DFT results

GGA-PBE gives Ba1 O6 Pb1 Ti2 (space group Imm2, No. 44) a volume per atom of 13.3 Å^3/atom.

As measured, Si2N2O (Cmc21) has a volume of 11.82 Å³/atom (diffraction). MACE-MPA-0 (machine-learned potential) gives Si2N2O (space group Cmc21) a volume per atom of 12.2 Å^3/atom.